ordered W0.5Mo0.5Se2, two-dimensional structure
functional: PBE
ionization potential: 5.1 eV

InGaAl4N6 (No. 8), ε_[100] = -2.25%, uniaxial
functional: PBEsol
energy relative to the unstrained cell: 4.918 meV/atom
uniaxial stress, positive in tension: -6.027 GPa

RuSi2 (No. 225), using the CoSi2 cell parameters
functional: PBE
remark: without LO-TO splitting
top optical phonon: 380 cm⁻¹

W5Mo2C7 (No. 8)
functional: PET-OMAD-S (machine-learned potential)
lowest optical phonon at the zone centre (negative if imaginary): 95.24 cm⁻¹

GaAl2As3 (No. 156), ε_[1-100] = -0.8%, uniaxial
functional: MS2
computed smallest direct gap: 1.559 eV

LuBiAl2O6 (No. 123), external pressure of 10 GPa
functional: WC
computed band gap: 2.9 eV

TiW (No. 221), -1% biaxial strain parallel to (001)
functional: EAM (force field)
remark: without LO-TO splitting
top optical phonon: 260 cm⁻¹

ordered Zr0.125Ti0.875Si (No. 47), ε_[100] = +2%, uniaxial
functional: PBEsol
volume: 15 Å³ per atom

Zn3As2 (No. 224)
functional: r2SCAN
remark: doubtful
density of states within about 0.2 eV of the Fermi level: 0.127 states/eV per atom

CaZn5 (P6/mmm)
functional: PBE
computed band gap: 0.0 eV

ordered Zr0.5Ti0.5S2 (No. 115)
functional: PBEsol
density: 3.936 g/cm³
mean distance to the nearest neighbour: 2.471 Å
lattice constant a: 4.270 Å
lattice constant c: 6.187 Å
mean distance from the S site to its 2 nearest neighbours: 2.471 Å

WGe2SiO8 (No. 71)
functional: PBE
density of states within about 0.4 eV of the Fermi level: 0.228 states/eV per atom

rhombohedral LaAlO3 (No. 167), +3% biaxial strain parallel to (11-20)
functional: HSE06@PBE
computed band gap: 5.1 eV
experimental value: unstrained LaAlO3 (R-3c): band gap 5.6 eV (single crystal, optical measurement)

Nb2Cr2CN (No. 99)
functional: PET-OMat-S (machine-learned potential)
remark: without LO-TO splitting
top optical phonon: 602 cm⁻¹

Ge7C (No. 156), -0.8% biaxial strain parallel to (0001)
functional: r2SCAN
energy relative to the unstrained cell: 1.782 meV/atom
mean in-plane stress, positive in tension: -1.651 GPa

WTiO4 (No. 113), +1.5% biaxial strain parallel to (001)
functional: CHGNet 0.3.0 (machine-learned potential)
remark: doubtful: it relaxed to a cell whose proportions differ from the given one's by over 8%
volume: 12 Å³ per atom

SnO, two-dimensional structure, strained +2% along both in-plane axes
functional: LDA
computed smallest direct gap: 2.687 eV

monoclinic Ba2BiTaO6, -1.5% biaxial strain parallel to (100)
functional: HSE06@PBE
remark: doubtful: the step to a band edge, which was taken from another method's bands, may not hold here
computed smallest direct gap: 3.530 eV
experimental value: Ba2BiTaO6 (R-3): band gap 3.2 eV (film, 40 nm, optical absorption)

BaZrO3 (No. 140), uniaxially strained by -1.5% along [001], zero transverse strain
functional: r2SCAN
computed band gap: 3.9 eV
experimental value: unstrained BaZrO3 (cubic perovskite, Pm-3m): band gap 5.3 eV

In2Al4P3As3 (Cm)
functional: r2SCAN
lattice constant a: 13.36 Å
lattice constant b: 4.042 Å
lattice constant c: 11.45 Å
density: 3.893 g/cm³
mean distance to the nearest neighbour: 2.420 Å
β of the conventional cell: 115.3 °

Ag (Fm-3m)
functional: LAK
bulk modulus: 78 GPa
experimental value: bulk modulus 104 GPa (single crystal, 300 K, ultrasonic pulse-echo)

B20 MnSi (P213), -0.5% biaxial strain in the (001) plane
functional: vdW-DF-cx
density of states within about 0.2 eV of the Fermi level: 0.679 states/eV per atom
spin polarisation near the Fermi level: -43.74 %
largest spin moment on one atom: 0.984 μB
experimental value: unstrained MnSi (B20, P213): ordered moment 0.4 μB (for Mn, approximate, low-temperature helical phase)

Mg2TiGeO6 (No. 146)
functional: PBEsol
lattice constant a: 5.017 Å
lattice constant c: 13.76 Å
density: 4.403 g/cm³
mean distance to the nearest neighbour: 1.903 Å

NbTi3O8 (C2/m)
functional: revPBE
largest spin moment on one atom: 0.004 μB